{"compound": "C2HgN2", "space_group": "I-42d, No. 122", "system": "pressurized to 1.5 GPa", "method": "HSE06+D3(BJ)", "lowest ω_opt(Γ) (< 0 if imaginary) [cm^-1]": 40.32}
{"compound": "MnCuAs", "space_group": "P4/nmm, No. 129", "system": "(001) biaxial strain, ε = -3%", "method": "r2SCAN", "remark": "not the ground state; doubtful: it relaxed to a cell whose proportions differ from the given one's by over 8%; without LO-TO splitting", "highest-frequency Γ mode without LO–TO splitting [cm^-1]": 211}
{"compound": "InTi2NbB", "space_group": "P4/mmm, No. 123", "method": "HSE06", "lowest ω_opt(Γ) (< 0 if imaginary) [cm^-1]": 131.0}
{"compound": "AlGa2P3", "space_group": "P3m1, No. 156", "system": "(0001) biaxial strain, ε = +1%", "method": "PBEsol on HSE06 bands with spin–orbit coupling", "300 K electron mobility averaged over x, y and z [cm²/Vs]": 291.4, "electron mobility at 300 K averaged over directions in the strained plane [cm²/Vs]": 323.3, "μ_e at 300 K (⊥ strained plane) [cm²/Vs]": 227.7, "Tr(μ_h)/3 at T = 300 K [cm²/Vs]": 269.9, "mean mobility of holes parallel to the strained plane at 300 K [cm²/Vs]": 116.0, "300 K hole mobility in the direction normal to the strained plane [cm²/Vs]": 577.7}
{"compound": "NbTa2AsN2", "space_group": "Amm2, No. 38", "method": "PET-OMAD-S (machine-learned potential)", "heat of formation [eV/atom]": -0.9}
{"compound": "8H-zinc monosulfide", "space_group": "P63mc, No. 186", "expt.": "a = 3.82, c = 24.96 Å (8H); ZnS (phase not stated): density = 4.09 g/cm³ (298 K, CVD)", "method": "r2SCAN", "lattice constant a [angstrom]": 3.809, "c [angstrom]": 24.91, "density ρ [g/cm3]": 4.134, "mean NN distance [angstrom]": 2.333, "minimum distance from S to its nearest neighbors [angstrom]": 2.333, "largest S–ligand distance in the first coordination shell [angstrom]": 2.338}
{"compound": "Rb3KGe2As4", "space_group": "Cm, No. 8", "method": "r2SCAN", "harmonic mean of the directional hole effective masses [m_0]": 0.989, "maximum zone-centre phonon frequency ω_max of the modelled cell [cm^-1]": 269.2, "mixing energy relative to Rb2GeAs2 and K2GeAs2 in the Ibam structure [meV per atom]": 2.390}
{"compound": "Ti2Ge5C7", "space_group": "R3m, No. 160", "method": "PBEsol", "remark": "without LO-TO splitting", "highest-frequency Γ mode without LO–TO splitting [cm^-1]": 761}
{"compound": "KTaAs2", "space_group": "I-42d", "system": "-0.8% biaxial strain in the (001) plane", "method": "PBEsol", "remark": "without LO-TO splitting", "highest-frequency Γ mode without LO–TO splitting [cm^-1]": 297}
{"compound": "CuScOTe", "space_group": "P4/nmm, No. 129", "method": "r2SCAN", "G_H [GPa]": 35.30, "VRH-averaged elastic modulus E [GPa]": 93.57, "elastic stiffness constant C11 [GPa]": 180.7, "elastic stiffness constant C12 [GPa]": 52.84, "elastic stiffness constant C13 [GPa]": 50.57}
{"compound": "VIrPb", "space_group": "F-43m", "method": "PET-OMat-S (machine-learned potential)", "remark": "without LO-TO splitting", "highest-frequency Γ mode without LO–TO splitting [cm^-1]": 160}
{"compound": "CuNiCo", "space_group": "Imm2, No. 44", "method": "LDA", "near-Fermi-level density of states (DOS, window half-width ≈ 0.2 eV) [states/eV per atom]": 1.257, "average electron speed at the Fermi level [10⁵ m/s]": 2.225, "spin polarization around the Fermi energy [%]": -73.81, "highest spin moment of any atom [μ_B]": 1.595}
{"compound": "CsBrF2", "space_group": "R-3m, No. 166", "method": "r2SCAN", "V/N [Å³ per atom]": 24}
{"compound": "NbV2", "space_group": "Fd-3m", "method": "r2SCAN", "remark": "without LO-TO splitting", "highest-frequency Γ mode without LO–TO splitting [cm^-1]": 342}
{"compound": "BeRb3KP2", "space_group": "R3m, No. 160", "method": "PET-OMat-S (machine-learned potential)", "heat of formation [eV/atom]": -0.4}
{"compound": "La6P2Se3S", "space_group": "C2, No. 5", "method": "r2SCAN+D4", "heat of formation [eV/atom]": -2.2}
{"compound": "W2TaN3", "space_group": "R32, No. 155", "method": "HSE06", "calculated bandgap energy [eV]": 0.0}
{"compound": "BaAu3Ge", "space_group": "I4mm", "method": "HSE06", "calculated bandgap energy [eV]": 0.0}
{"compound": "BeZn3S4", "space_group": "P3m1", "method": "PET-OMAD-S+D3(BJ) (machine-learned potential)", "compression modulus [GPa]": 86}
{"compound": "Ca3BaO4", "space_group": "Cmmm, No. 65", "method": "r2SCAN", "calculated bandgap energy [eV]": 3.2}
{"compound": "4H-germanium", "space_group": "P63/mmc, No. 194", "expt.": "Ge (Fd-3m): highest zone-centre phonon = 300 cm⁻¹ (at room temperature, by Raman spectroscopy, on intrinsic Ge)", "method": "Tersoff (force field)", "remark": "without LO-TO splitting", "highest-frequency Γ mode without LO–TO splitting [cm^-1]": 330}
{"compound": "ZrSrBa5O8", "space_group": "Immm, No. 71", "method": "SOGGA", "⟨ε_∞⟩": 3.975, "long-wavelength index of refraction (isotropic average)": 1.994}
{"compound": "hcp Al", "space_group": "P63/mmc", "system": "+3.6% shear strain between [1-100] and [0001]", "method": "PBEsol", "lowest ω_opt(Γ) (< 0 if imaginary) [cm^-1]": 141.6}
{"compound": "Ga2AgCuPt4", "space_group": "Cmmm, No. 65", "method": "PBEsol", "heat of formation [eV/atom]": -0.4}